Benchmark for monoclinic LiV2(PO4)3

Volume: calculated: r2SCAN+U 11.57 Å³/atom | expt.: 11.44 Å³/atom (diffraction)